L12 Pt3Sn [Pm-3m] by GGA-PBEsol -> atomic volume 16 Å3/atom [experiment: volume = 16.00 Å³/atom (diffraction)]
hcp ruthenium [P63/mmc] by PET-MAD-S 1.6 (machine-learned potential) -> atomic volume 14 Å3/atom [experiment: volume = 13.57 Å³/atom (diffraction)]